DFT results

Crystal  Space group  System  Theory  Remark  Result  experiment
Ag2Ni3PdSn2  Pm, No. 6  +1.5% biaxial strain in the (010) plane  DFT-LDA  -  average DOS within approximately ±0.2 eV of the Fermi level 0.597 states/eV per atom  -
C2SiTi  P3m1, No. 156  -  DFT (r2SCAN)  -  formation energy per atom -0.27 eV atom⁻¹  -
In2Ga3AlP6  Cm  -3% uniaxial strain along [010]  DFT (PBEsol)  -  longest In–neighbour distance in the first coordination sphere 2.536 Å; average transverse strain 0.717 %  -
SeTeTi  P-6m2, No. 187  -  optB88-vdW  -  average volume per atom 25.3 Å³ per atom  -
Cd3Mg3O8Sn2  Pmm2, No. 25  -  DFT (r2SCAN)  -  calculated bandgap energy 0.00 eV  -
Al3Bi4Ga  P-43m, No. 215  +0.5% biaxial strain in the (001) plane  DFT (PBEsol)  -  density 6.386 g cm⁻³; mean NN distance 2.750 Å; shortest center-to-vertex distance in the Al coordination polyhedron 2.752 Å; longest Al–neighbour distance in the first coordination sphere 2.753 Å; lattice strain Δd/d0 of the (001) planes -0.565 %  -
TaNbC2  P-6m2  -  optB88-vdW  -  lowest optical phonon frequency at Γ (imaginary shown as negative) 110.9 cm-1  -
TiMoGe2  P-6m2  +1.6% biaxial strain in the (0001) plane  optB88-vdW  -  average volume per atom 16.7 Å³ per atom  -
FeCoB2  I-4m2  -2.25% biaxial strain in the (001) plane  DFT (PBE)  -  a-axis lattice constant 2.877 Å; c 14.93 Å; density 7.333 g cm⁻³; mean NN distance 1.945 Å; shortest center-to-vertex distance in the B coordination polyhedron 1.789 Å; longest B–neighbour distance in the first coordination sphere 1.789 Å  -
MoRu3Si3Zr2  Amm2, No. 38  -  PET-OMAD-S (machine-learned potential)  -  average volume per atom 14.9 Å³ per atom  -
P-AlCTi3  -  -  DFT (PBE)  without LO-TO splitting  ω_max(Γ) 684 cm-1  -
GaN4Sc2Y  R3m, No. 160  R3m order with 20% unlike pairs  DFT (PBEsol)  -  calculated bandgap energy 0.49 eV  -
39R-CSi  -  +3% biaxial strain in the (0001) plane  DFT (PBEsol)  -  a-axis lattice constant 3.173 Å; c 97.66 Å; density 3.049 g cm⁻³; mean NN distance 1.896 Å; shortest center-to-vertex distance in the C coordination polyhedron 1.894 Å; longest C–neighbour distance in the first coordination sphere 1.932 Å  unstrained CSi (33R, R3m): a = 3.073, c = 82.94 Å; unstrained CSi (6H, P63mc): density 3.21 g/cm³ (calculated from cell, X-ray)
Sc2Sb2SeTe5  R3m  -  PBE+D3(BJ)  -  average volume per atom 28.8 Å³ per atom  -
lonsdaleite Si  -  +2.4% uniaxial strain along [0001], other dimensions held  DFT (r2SCAN)  -  calculated bandgap energy 0.74 eV  unstrained Si (4-layer polytype, P63/mmc): band gap 1.2 eV (optical transmission)
GaAs  P63/mmc  -  DFT (r2SCAN)  -  average volume per atom 19.1 Å³ per atom  GaAs (F-43m): volume 22.59 Å³/atom (diffraction)
CdS  F-43m, No. 216  on the lattice of CdSe  PET-OMAD-S (machine-learned potential)  -  longitudinal wave speed cL in a polycrystal 3.669 km/s; vt (polycrystal) 2.090 km/s; Debye temperature ΘD from the average sound velocity 227.4 K  unstrained CdS (P63mc): longitudinal speed of sound 4.5 km/s (300 K), transverse speed of sound 1.8 km/s (300 K); unstrained CdS (wurtzite, P63mc): Debye temperature 219 K (0 K)
HfTe2  P-3m1, No. 164  -  optB88-vdW  without LO-TO splitting  ω_max(Γ) 174 cm-1  -
AlBi2Cl2Pd3  I-4m2, No. 119  at 0.5 GPa  rev-vdW-DF2  -  average DOS within approximately ±0.2 eV of the Fermi level 0.315 states/eV per atom  -
Ag3AsS3  C2/c  -2% uniaxial strain along [001]  SevenNet-0 (machine-learned potential)  -  average volume per atom 22.6 Å³ per atom  unstrained Ag3AsS3 (C2/c): volume 21.53 Å³/atom (diffraction)
4H-SZn  -  +0.75% biaxial strain in the (0001) plane  PET-MAD-S 1.6 (machine-learned potential)  -  strain energy 1.040 meV/atom; average of the two in-plane principal stresses (tension taken as positive) 1.124 GPa  -
AgLiO6Ta2  Cmmm, No. 65  -  GW (G0W0 from PBE)  -  calculated minimum direct band gap 2.973 eV  -
O5TaW  Amm2, No. 38  +3% biaxial strain in the (100) plane  DFT (PBEsol)  -  average volume per atom 14.3 Å³ per atom  -
SSe5Ti3  -  two-dimensional structure  DFT (PBE)  -  work function φ 5.48 eV  -
FeB-type LaSi  Pnma, No. 62  -  DFT (r2SCAN)  -  average volume per atom 25.8 Å³ per atom  volume 25.16 Å³/atom (diffraction)
CaGa2  P63/mmc  -  DFT (PBEsol)  -  formation energy per atom -0.56 eV atom⁻¹  formation enthalpy -116 kJ/mol, or -0.402 eV per atom (give or take 0.05, at 298 K, by liquid-gallium solution calorimetry)
Cs2AgYF6  Fm-3m  on the lattice of Cs2NaYF6  DFT-LDA  without LO-TO splitting  ω_max(Γ) 569 cm-1  -
Hf2S4Se2Zr  P3m1, No. 156  -0.5% biaxial strain in the (0001) plane  PET-MAD-S 1.6+D3(BJ) (machine-learned potential)  -  strain energy 0.373 meV/atom; average of the two in-plane principal stresses (tension taken as positive) -0.695 GPa  -
GeN2Ti  R-3m, No. 166  -  PW91  doubtful  average DOS within approximately ±0.2 eV of the Fermi level 0.136 states/eV per atom  -
AuTe2I  Pmma  -1.5% biaxial strain in the (010) plane  SCAN  doubtful  average DOS within approximately ±0.2 eV of the Fermi level 0.096 states/eV per atom  -
orthorhombic GeSe  -  -  GW (G0W0 from PBE)  -  calculated bandgap energy 0.93 eV  band gap 1.0 eV (single crystal, optical absorption)
Se6SiW6Zn  P-6, No. 174  at 6 GPa  PET-OMAD-S (machine-learned potential)  -  average volume per atom 16.9 Å³ per atom  -